DFT results

formula, space group, case, theory, remark, result, lab value
WS₃, P-42₁m, -, rev-vdW-DF2, -, cell volume per atom 30.9 Å^3/atom, -
natroxalate (NaCO₂), -, uniaxial strain ε = +1% along [010], DFT-PBEsol, -, longest Na–X distance (X = first-shell neighbor) 2.522 Å; mean lateral strain ε_lat -0.399 %, -
CuSn₃O₄, Pmm2, -, DFT-PBEsol, doubtful: it includes the strain energy of another functional's geometry, formation energy from the elements -1.12 eV/atom, -
InAlN₂, P3m1, uniaxial strain ε = +0.75% along [1-100], GLLB-SC, -, conduction-band effective mass 0.19 m_e, -
LaFeO₃, R-3c, -, DFT-PBEsol, -, cell volume per atom 11.2 Å^3/atom, "LaFeO3 (Pnma): volume = 12.14 Å³/atom (275 K, diffraction)"
Ba₂ZrSnO₆, P4/mmm, -, DFT-PBE, -, conduction-band effective mass 0.30 m_e, -
Pb₂HfSnO₆, I4/m, at 8 GPa, HSE06@PBE, -, computed band gap 3.36 eV, -
D023 ZrAl₃, -, at 10 GPa, PET-OMat-S (machine-learned potential), -, cell volume per atom 16.0 Å^3/atom, ZrAl3 (I4/mmm) at ambient pressure: volume = 17.26 Å³/atom (diffraction)
SrSnO₂, P4mm, -, DFT (LDA), doubtful: it relaxed to a cell whose proportions differ from the given one's by over 8%, lowest zone-center optical phonon frequency (negative if imaginary) 139.8 cm^-1, -
Nb₂CN, R-3m, (0001) plane strained biaxially by +2.4%, DFT-PBE, -, mean density of states in a window of roughly ±0.2 eV centred on E_F 0.445 states/eV per atom, -
Pt3Al7, Im-3m, on the lattice of Pt3Ga7, DFT-PBEsol, doubtful, mean density of states in a window of roughly ±0.4 eV centred on E_F 0.254 states/eV per atom, -
LuAgH2F2, R3m, -, PBE+D3(BJ), -, harmonic average of the effective mass of holes over crystal directions 0.551 m_e, -